{"compound": "Ca₂IP", "space_group": "R3̄m", "method": "r2SCAN+rVV10", "density [g/cm^3]": 3.38, "energy relative to competing phases [meV atom⁻¹]": -67, "cohesive energy per atom [eV atom⁻¹]": 4.00}
{"compound": "SrMnO4", "space_group": "I41/amd", "method": "r²SCAN", "formation energy from the elements [eV atom⁻¹]": -2.16}
{"compound": "O₃Pb₂Rb₂", "space_group": "I2₁3", "method": "r2SCAN+rVV10", "formation energy from the elements [eV atom⁻¹]": -1.43}
{"compound": "LiLuMo₂O₈", "space_group": "I4̄", "lab value": "LiLuMo2O8 (scheelite-type, I41/a): band gap 3.58 eV", "method": "r2SCANh", "theoretical band gap E_g [eV]": 4.28}
{"compound": "Bi₄Cd₃Mg₃", "space_group": "P3m1", "method": "r²SCAN", "density [g/cm^3]": 7.28, "energy relative to competing phases [meV atom⁻¹]": 26, "cohesive energy per atom [eV atom⁻¹]": 1.88, "total DOS at the Fermi energy [per eV per atom]": 0.16}
{"compound": "SrVHO2", "space_group": "P4/mmm", "method": "r²SCAN", "theoretical lowest direct bandgap [eV]": 0.53}
{"compound": "Cd₂Cl₇Na₃", "space_group": "R3̄m", "method": "HSE06+D3", "theoretical lowest direct bandgap [eV]": 4.46, "density [g/cm^3]": 2.96, "energy relative to competing phases [meV atom⁻¹]": 82}
{"compound": "DyLiS₂", "space_group": "P6₃mc", "method": "vdW-DF3-opt2", "formation energy from the elements [eV atom⁻¹]": -1.94}
{"compound": "RbV2S2F", "space_group": "P4/mmm", "method": "r2SCAN+rVV10", "volume per atom [Å^3/atom]": 19.7}
{"compound": "O₄Pt₂Rh", "space_group": "P4₂/mmc", "method": "r²SCAN", "formation energy from the elements [eV atom⁻¹]": -0.62}
{"compound": "Mn₂N₃Ta", "space_group": "Cc", "method": "r²SCAN", "volume per atom [Å^3/atom]": 12.9}
{"compound": "H₄P₂S₂", "space_group": "C2/c", "method": "r2SCAN+D4", "formation energy from the elements [eV atom⁻¹]": -0.04}
{"compound": "CsKPt", "space_group": "Pnma", "method": "GGA-PBE", "total magnetic moment per atom [Bohr magnetons per atom]": 0.00}
{"compound": "CuO₆RuSr₂", "space_group": "R3̄", "method": "r²SCAN", "maximum magnetic moment on an individual atom [μ_B]": 1.41, "saturation magnetization [T]": 0.00, "ferromagnetic stabilization energy relative to the lowest competing magnetic order [meV per magnetic atom]": -21}
{"compound": "Cr2SiB2", "space_group": "P63/mmc", "method": "r²SCAN", "B_0 [GPa]": 214}
{"compound": "F₆O₂Sr₅", "space_group": "Cm", "system": "spin-restricted", "method": "GGA-PBE", "formation energy from the elements [eV atom⁻¹]": -3.46}
{"compound": "GaLi₂O₄Sc", "space_group": "I4̄m2", "method": "r²SCAN", "total magnetic moment per atom [Bohr magnetons per atom]": 0.00}
{"compound": "BeFO₃P", "space_group": "P2₁", "method": "r2SCAN+rVV10", "strongest IR peak position [cm^-1]": 992, "IR intensity of the strongest mode [km/mol per formula unit]": 432, "total IR intensity per unit volume [km/mol per Å³]": 58.15, "fraction of the total IR intensity in the strongest line [%]": 11, "highest zone-centre vibrational wavenumber excluding the longitudinal-optical (LO) shift [cm^-1]": 1240}
{"compound": "CeF₆Hg", "space_group": "Pmn2₁", "method": "r²SCAN", "theoretical band gap E_g [eV]": 2.20}
{"compound": "Li2PdTl", "space_group": "F-43m", "method": "r²SCAN", "total magnetic moment per atom [Bohr magnetons per atom]": 0.00}
{"compound": "Sc3Os", "space_group": "Pm-3n", "method": "r²SCAN", "formation energy from the elements [eV atom⁻¹]": -0.01}
{"compound": "FeBrCl", "space_group": "Pmn21", "method": "r2SCAN+U+rVV10", "total magnetic moment per atom [Bohr magnetons per atom]": 0.00}
{"compound": "RbO3", "space_group": "P21/c", "method": "r²SCAN", "formation energy from the elements [eV atom⁻¹]": -0.67}
{"compound": "Al₃CoCu₂Hf₃", "space_group": "P6̄2m", "method": "r²SCAN", "total DOS at the Fermi energy [per eV per atom]": 0.578}
{"compound": "Br₄Nb", "space_group": "I4₁22", "system": "spin-restricted", "lab value": "Br4Nb (orthorhombic): density 4.86 g/cm³ (X-ray density)", "method": "r2SCAN+rVV10", "density [g/cm^3]": 4.84, "cohesive energy per atom [eV atom⁻¹]": 3.54}
{"compound": "Ti2NiBeP2", "space_group": "Pmn21", "method": "r²SCAN", "total magnetic moment per atom [Bohr magnetons per atom]": 0.00}
{"compound": "FeMnO₃", "space_group": "Ibca", "method": "r2SCAN+U", "remark": "the magnetic order is undecided", "maximum magnetic moment on an individual atom [μ_B]": 3.98}
{"compound": "Ca₂CuO₃", "space_group": "Immm", "method": "GGA-PBEsol", "total magnetic moment per atom [Bohr magnetons per atom]": 0.00}
{"compound": "4H-GaP", "space_group": "P6₃mc", "lab value": "GaP (zinc blende, F-43m): band gap 2.26 eV (indirect)", "method": "HSE", "theoretical band gap E_g [eV]": 2.21}
{"compound": "HgRb₂Te₂", "space_group": "Ibam", "method": "GGA-PBE", "density [g/cm^3]": 4.76, "cohesive energy per atom [eV atom⁻¹]": 2.08}
{"compound": "BePdF6", "space_group": "P4/n", "method": "HSE", "theoretical lowest direct bandgap [eV]": 2.67}
{"compound": "InMnO₃", "space_group": "Cc", "lab value": "InMnO3 (hexagonal manganite, P63cm): ordered moment 3.25 μB (for Mn, 1.5 K, neutron powder diffraction)", "method": "r2SCAN+U", "maximum magnetic moment on an individual atom [μ_B]": 3.40, "saturation magnetization [T]": 0.82, "ferromagnetic stabilization energy relative to the lowest competing magnetic order [meV per magnetic atom]": 19}